First-principles data

crystal; space group; system; functional; remark; calculated band gap [eV]; measured
B2 RuTi; Pm-3m; (110) surface, 10.9 Å film; PBEsol; -; 0.00; bulk RuTi (B2, Pm-3m): band gap = 0 eV (a metal, no gap)
MgScAlO4; R3m, no. 160; (11-20) surface plane, 6.5 Å thick; HSE06; -; 5.11; -
WMoSe4; Pmmn; sheet, 3 layers; HSE06@PBE; -; 1.47; Mo0.5W0.5Se2 (monolayer, P63/mmc): optical gap = 1.57 eV (monolayer, 300 K, photoluminescence)
InGaAl2O6; R3, no. 146; -; HSE06@PBE; -; 4.77; -
tetragonal barium peroxide; -; (0 0 1) surface plane, 16.9 Å thick; HSE06@PBE; -; 4.02; -
beta-silicon nitride; P63/m, no. 176; (0001) surface plane, 5.8 Å thick; RPBE; -; 2.29; bulk Si3N4 (amorphous): band gap = 5.0 eV (298 K)
Cd4Se2STe; Pmm2, no. 25; -; HSE06@PBE; -; 1.00; -
Fe2AlGaF10; C2/m; -; PBE; -; 0.58; -
Cu3Zn; R-3m, no. 166; (11-20) surface plane, 5.1 Å thick; PBE; -; 0.00; -
Sn3S2Se4; -; two-dimensional crystal; HSE06; -; 1.68; -
TaW2NbC3; Cm; -; PBEsol; -; 0.00; -
Mo3CrN4; P-3m1, no. 164; (10-10) surface plane, 4.9 Å thick; PBEsol; doubtful; 0.00; -
hexagonal-diamond Ge; P63/mmc; (11-20) surface, 8.0 Å film, hydrogen-capped; HSEsol; -; 2.04; -
MoAlB MAB phase; -; (0 0 1) surface plane, 10.8 Å thick; WC; -; 0.00; bulk MoAlB (Cmcm): band gap = 0 eV (metallic, no gap)
orthorhombic CaCl2; Pnnm; (010) surface, 13.0 Å film; HSE06@PBE; -; 6.71; bulk CaCl2 (Pnnm): band gap = 10.5 eV (single crystal, XPS and quantum yield)
ScAlN2; C2/m; -; PBE; -; 0.75; -
BN (boron nitride); P-6m2, no. 187; two-dimensional crystal, 3L; HSE06; -; 5.71; BN (P-6m2): optical gap = 5.83 eV (film, 1 layer, UV-vis absorption)
TiSiC2; P63mc, no. 186; (10-10) surface plane, 5.6 Å thick; LDA; -; 0.95; -
AgCu2Sn; -; (100)-oriented film, thickness ≈ 9 Å, indices referred to the ordered cell; r2SCAN; -; 0.00; -
MnSiSb2; P3m1, no. 156; (11-20) surface plane, 6.0 Å thick; LDA; -; 0.00; -
Si3GeC2O4; C2, no. 5; -; r2SCAN+D3(BJ); -; 2.92; -
hexagonal molybdenum phosphide; -; (11-20) surface plane, 6.4 Å thick; PBEsol; -; 0.00; bulk MoP (P-6m2): band gap = 0 eV (a metal, no gap)
Li2TaSbN4; C2/m, no. 12; (0 1 0) surface plane, 4.6 Å thick; PBE; -; 0.00; -
Ga3AlN2P2; Cm, no. 8; -; PBEsol; -; 0.26; -